Simulation summary

Formula & Symmetry & System & Functional & Remark & Result & observed \\
\hline
LiGaCl4 & I-4 & - & WC & - & formation energy per atom -1.47 eV per atom & - \\
C38-type manganese aluminum germanide & - & -0.5% uniaxial strain along [100] & optB88-vdW & - & total magnetic moment per atom 0.58 μB per atom & unstrained MnAlGe (Cu2Sb type, P4/nmm): saturation moment per atom = 0.567 μB (spontaneous moment) \\
TiPtNiMg & F-43m, No. 216 & - & BEEF-vdW & - & N(E) within ~0.2 eV of EF 0.840 states/eV per atom; mean Fermi velocity ⟨vF⟩ 3.524 10⁵ m/s & - \\
CaSnCl4 & C2/m, No. 12 & - & rev-vdW-DF2 & - & theoretical direct band gap 3.024 eV & - \\
lanthanum zirconium oxide & C2/m, No. 12 & -3% biaxial strain in the (001) plane & HSE06 & - & first-shell O bond distance (max.) 2.046 Å; lattice strain perpendicular to the (001) planes 4.064 % & - \\
LHO & P21, No. 4 & - & HSE06 & - & theoretical direct band gap 5.874 eV & - \\
B20-type manganese monogermanide & - & spins parallel & PBEsol & - & N(E) within ~0.2 eV of EF 0.652 states/eV per atom; spin polarisation near the Fermi level 11.01 %; largest on-site spin moment 2.001 μB & MnGe (B20 cubic, P213): ordered moment = 1.83 μB (for Mn, 10 K, neutron powder diffraction) \\
CoCu & Pm-3m, No. 221 & - & PBEsol & - & V/N 10.9 Å3/atom & - \\
YHf2Al4 & I4/mmm, No. 139 & +1.6% biaxial strain in the (001) plane, other dimensions held & r2SCAN & - & average nearest-neighbor distance ⟨dNN⟩ 2.832 Å; shortest Y–X distance (X in the first shell) 3.078 Å; first-shell Y bond distance (max.) 3.078 Å & - \\
HfFeSb & P63mc, No. 186 & - & optB88-vdW & - & N(E) within ~0.2 eV of EF 0.685 states/eV per atom; spin polarisation near the Fermi level -85.75 %; largest on-site spin moment 1.051 μB & - \\
SiH8 & I-4m2 & - & PET-OMAD-S+D3(BJ) (machine-learned potential) & without LO-TO splitting & top zone-centre optical mode 4105 cm-1 & - \\
V5RuGe2 & P-4m2 & -2.4% uniaxial strain along [100], other dimensions held & PBEsol & - & N(E) within ~0.2 eV of EF 0.538 states/eV per atom; elastic strain energy 9.798 meV atom⁻¹; uniaxial stress (tension positive) -10.43 GPa & - \\
Cu2HfSSe2 & C2/m, No. 12 & - & HSE06 & - & theoretical energy band gap 1.45 eV & - \\
FeBi2 & I4/mcm, No. 140 & spins 90° spiral & LDA & - & N(E) within ~0.4 eV of EF 1.082 states/eV per atom; largest on-site spin moment 2.314 μB & - \\
Sc3HfCo4 & Pmmm, No. 47 & - & MACE-MPA-0 (machine-learned potential) & - & formation energy per atom -0.39 eV per atom & - \\
Cs3Cl2Br & P-6m2, No. 187 & +1.6% uniaxial strain along [0001] & PET-OMat-S (machine-learned potential) & - & elastic strain energy 0.702 meV atom⁻¹; uniaxial stress (tension positive) 0.311 GPa & - \\
TlCu7O4 & C2/m, No. 12 & - & AM05 & - & hole effective mass mh* harmonically averaged over directions 0.546 m0 & - \\
Mg4VO5 & I4/m, No. 87 & spins parallel & PBE0-1/3 & - & theoretical energy band gap 4.40 eV & - \\
Zn4S3Se & P-4m2, No. 115 & - & N12 & - & elastic tensor component C33 102.4 GPa; elastic tensor component C44 47.15 GPa; νH 0.301; vL (polycrystal) 5.162 km s⁻¹; transverse acoustic velocity vT in polycrystalline form 2.752 km s⁻¹; Debye temperature ΘD from the average sound velocity 337.3 K & - \\
C14H24Ge2 & C2/m, No. 12 & - & HSE06+D3 & doubtful: two programs disagree under rVV10 & a-axis length 14.11 Å & - \\
Pd5Ag2S & I4mm & - & r2SCAN & - & formation energy per atom -0.11 eV per atom & - \\
Nb2ZrS4Te2 & P-3m1, No. 164 & - & PBEsol+DMFT & - & maximum dynamically screened moment of a d shell in the paramagnetic state 0.264 μB; largest instantaneous d-shell magnetic moment 1.740 μB; quasiparticle mass enhancement 1/Z 1.152 & - \\
Sc8Fe3RuPd4 & I4/mmm, No. 139 & +1% uniaxial strain along [001] & PET-OMat-S (machine-learned potential) & - & elastic strain energy 0.508 meV atom⁻¹; uniaxial stress (tension positive) 0.956 GPa & - \\
InB3N3Sb & P3m1, No. 156 & - & r2SCAN+rVV10 & - & N(E) within ~0.2 eV of EF 0.089 states/eV per atom & - \\
Pb6SnSSe6 & R3m & - & PBEsol & - & modulus of rigidity (Hill average) 30.46 GPa; VRH Young's modulus 77.06 GPa; elastic tensor component C11 93.43 GPa; elastic tensor component C12 27.53 GPa; elastic tensor component C13 42.91 GPa; elastic tensor component C33 78.19 GPa & - \\
Zn5Hg2Se7 & R3m, No. 160 & - & Stillinger-Weber (force field) & - & elastic tensor component C44 20.21 GPa; νH 0.322; vL (polycrystal) 3.881 km s⁻¹; transverse acoustic velocity vT in polycrystalline form 1.990 km s⁻¹; Debye temperature ΘD from the average sound velocity 229.4 K & - \\
KTi2F7 & Cmmm, No. 65 & - & PBEsol & - & formation energy per atom -3.25 eV per atom & - \\
BaPbSn2O6 & Amm2, No. 38 & - & SevenNet-l3i5 (machine-learned potential) & - & formation energy per atom -1.78 eV per atom & - \\
TaNi & Pm-3m & - & PBEsol+DMFT & - & maximum dynamically screened moment of a d shell in the paramagnetic state 0.133 μB; largest instantaneous d-shell magnetic moment 1.060 μB; quasiparticle mass enhancement 1/Z 1.202 & - \\
HfVS3Te & P3m1, No. 156 & - & LDA & - & N(E) within ~0.2 eV of EF 0.453 states/eV per atom; spin polarisation near the Fermi level 67.84 %; largest on-site spin moment 1.092 μB & - \\
SrClI & C2/m & - & vdW-DF2 & doubtful & hole effective mass mh* harmonically averaged over directions 1.958 m0 & - \\
Ag2ZnSnSTe3 & Cm, No. 8 & - & PET-MAD-S 1.6+D3(BJ) (machine-learned potential) & - & compression modulus 48 GPa & - \\